Rb2Ga2O(BO3)2 (P21/c): theory against experiment

Volume. Measurements give 15.22 Å³/atom (297 K, diffraction). Calculations give 15.22 Å³/atom with r2SCAN meta-GGA.